TaNbMo (P3m1) (on the lattice of TaWMo) was studied in PBE, where its average nearest-neighbor distance equals 2.764 Å and its avg. NN distance at the Nb site (8 neighbors) equals 2.786 Å.

TiO2-II (uniaxially strained by -0.8% along [001]) was studied in PBEsol, where its average volume per atom equals 10.1 Å³/atom. Measurements on unstrained TiO2 (P42/mnm) find a volume of 10.41 Å³/atom (diffraction).

Within PBEsol, Pb2ZrSnO6 (Amm2) is found to have an a of 8.170 Å, a unit cell dimension b of 5.838 Å, a unit-cell edge length c of 5.922 Å, a ρ_calc of 8.469 g/cm^3 and an average nearest-neighbor distance of 2.101 Å.

FeCoSi4 (R-3m) (at 10 GPa) was studied in rev-vdW-DF2, where its average volume per atom equals 12.3 Å³/atom.

CuAl5 (P-3m1) (same cell size and shape as TiAl5) was studied in LDA, where its electronic density of states near the Fermi level (within about 0.4 eV) equals 0.373 states/eV per atom.

Within PBEsol, Li2VSe2 (Fmm2) (+2% biaxial strain in the (001) plane) is found to have a net magnetic moment μ of 0.60 μB per atom.

Within PBE, LiRuGa2 (Fm-3m) is found to have an average volume per atom of 14.0 Å³/atom. As measured, it has a volume of 14.03 Å³/atom (diffraction).

Fe2Co3Ag3 (P4mm) (uniaxially strained by -1.2% along [100]) was studied in PBE (remark: doubtful), where its near-EF spin polarization equals -52.56 %.

Within PBEsol, ZnTe is found to have a calculated direct band gap of 1.246 eV. In experiments on it, the band gap is 2.26 eV.

LaTiSbO6 (P312) was studied in PBE, where its ε(0) equals 24.7.

AgBO2 (I-42d) was studied in MACE-MPA-0 (machine-learned potential), where its K0 equals 178 GPa.

Li6ZnO4 (P42/nmc) (biaxial ε∥ = +0.5%, (001) plane) was studied in PBE, where its lowest optical phonon frequency at Γ (imaginary shown as negative) equals 134.1 1/cm.

Within PBE0, AuCrO2 (R-3m) (remark: not the ground state) is found to have a maximum site-projected spin moment of 2.905 Bohr magnetons.

Within PBEsol, a sheet of AlFeP2S6 is found to have a valence band maximum below the vacuum level of 4.44 eV.

Pb3SeO6 (Cmcm) was studied in r²SCAN+rVV10, where its formation energy equals -1.13 eV/atom.

Pd3AuCu4 (Pmm2) (uniaxially strained by -3% along [001]) was studied in PET-OMat-S (machine-learned potential), where its average volume per atom equals 13.9 Å³/atom.

NbPBr (P-6m2) (-0.75% biaxial strain in the (0001) plane) was studied in PBE+D3(BJ), where its a equals 3.238 Å, its unit-cell edge length c equals 12.62 Å, its ρ_calc equals 5.907 g/cm^3, its average nearest-neighbor distance equals 2.581 Å, its shortest center-to-vertex distance in the P coordination polyhedron equals 2.514 Å and its longest P–neighbour distance in the first coordination sphere equals 2.514 Å.

Within PET-MAD-S 1.6+D3(BJ) (machine-learned potential), Ga2AlAs3 (P3m1) is found to have a K0 of 68 GPa.

GaAlSb2 (P3m1) was studied in PBEsol, where its calculated direct band gap equals 0.402 eV.

Ni2CuSn (Fm-3m) was studied in PBEsol, where its ρ_calc equals 9.710 g/cm^3, its average nearest-neighbor distance equals 2.553 Å, its a equals 5.896 Å and its avg. NN distance at the Cu site (8 neighbors) equals 2.553 Å. Experimentally, Ni2CuSn (Fm-3m) has a = 5.934 Å (D0_3).

YGe (Cmcm) (on the lattice of ScGe) was studied in PBE (remark: doubtful), where its avg. Fermi velocity vF equals 4.732 10⁵ m/s.

Nb2SC MAX phase (P63/mmc) was studied in PBEsol, where its formation energy equals -0.96 eV/atom.

GaAlN2 (P3m1) (-3% biaxial strain in the (0001) plane) was studied in HSE06@PBE, where its calculated band gap equals 3.96 eV.

Nb3Cu (Pm-3m) was studied in PBEsol, where its average volume per atom equals 16.1 Å³/atom.

Al2PAs (Cm) was studied in LDA (remark: doubtful: it includes the strain energy of another functional's geometry), where its formation energy equals -0.52 eV/atom.

Within PBE0@PBE, a sheet of Pb2SSe is found to have a calculated band gap of 2.30 eV.

SnOSe (Cm) was studied in MACE-MPA-0 (machine-learned potential), where its average volume per atom equals 20.9 Å³/atom.

BiSbSe3 (Immm) was studied in MACE-MPA-0 (machine-learned potential), where its average volume per atom equals 27.7 Å³/atom.

Cd4MgSe5 (I-4m2) was studied in PBEsol+D3(BJ), where its electron effective mass equals 0.09 m0.

cubic CsSnCl3 was studied in vdW-DF-cx, where its K0 equals 26 GPa.

Within r2SCAN, CsCl-type CsAu (Pm-3m) is found to have a ρ_calc of 6.988 g/cm^3, an average nearest-neighbor distance of 3.706 Å, an a of 4.280 Å and an avg. NN distance at the Au site (8 neighbors) of 3.706 Å. In the lab, it shows a density of 7.065 g/cm³ (CsCl type) and a = 4.263 Å (X-ray diffraction).

Cd2ZnTe3 (P63mc) was studied in r2SCAN (remark: doubtful: it includes the strain energy of another functional's geometry), where its energy relative to the P3m1 ordering with 33% unlike pairs equals -0.038 meV/atom.